DFT results

Experimentally, unstrained ZnTe (F-43m) has a highest zone-centre phonon of 176.8 cm⁻¹ (inelastic neutron scattering at room temperature). With bond-order (force field), we obtain for ZnTe (#181) ([0001]–[1-100] shear strain: +6.75%) (remark: doubtful: it relaxed to a cell whose proportions differ from the given one's by over 8%; without LO-TO splitting) a highest phonon wavenumber at q = 0 (without LO–TO splitting) of 253 1/cm.